{"formula": "Dy3NpO8", "sg": "I4/mmm, tetragonal", "xc": "r²SCAN", "bulk modulus [GPa]": 200}
{"formula": "Cd6ClHS7Zn", "sg": "Pmn2_1, orthorhombic", "xc": "r²SCAN", "energy of formation [eV/atom]": -0.80}
{"formula": "BiNaO4Ti", "sg": "Pca2_1, orthorhombic", "xc": "r2SCAN+rVV10, without spin-orbit coupling, averaged at 300 K, over all directions", "mean hole mass [mₑ]": 2.04}
{"formula": "CdSiP2", "sg": "Pna21", "expt.": "CdSiP2 (I-42d): band gap = 2.2 eV; CdSiP2 (chalcopyrite, I-42d): smallest direct gap = 2.71 eV (90 K, thermoreflectance)", "xc": "HSE06", "calculated least direct gap [eV]": 2.44, "calculated band gap with spin-orbit coupling [eV]": 2.32}
{"formula": "BaCaO10Si4", "sg": "P4/ncc, tetragonal", "xc": "HSE06", "calculated band gap [eV]": 6.01}
{"formula": "Al2As2Ba", "sg": "P6_3/mmc, hexagonal", "xc": "r²SCAN", "calculated band gap [eV]": 0.00}
{"formula": "galena (PbS)", "sg": "Fm-3m", "expt.": "volume = 26.15 Å³/atom (diffraction)", "xc": "r2SCAN+rVV10", "volume [Å³/atom]": 26.2}
{"formula": "Ru3Ir2ZnSi4", "sg": "R-3m", "case": "interstitial H", "xc": "r²SCAN", "change of the cell's net moment with one H atom added [μB]": 0.00}
{"formula": "ZnGa2SiN4", "sg": "Pmn21", "xc": "r²SCAN", "energy of formation [eV/atom]": -0.80}
{"formula": "BiCsO2(110) slab", "sg": "C2/c, monoclinic", "xc": "r2SCAN+rVV10", "surface energy [J/m2]": 0.31}
{"formula": "Ag2GeMgO4", "sg": "Pc, monoclinic", "xc": "r²SCAN", "volume [Å³/atom]": 13.8}
{"formula": "Ge6NiSc2(001) slab", "sg": "Cmce, orthorhombic", "case": "spin-paired calculation", "xc": "r2SCAN+rVV10", "work function [eV]": 4.88}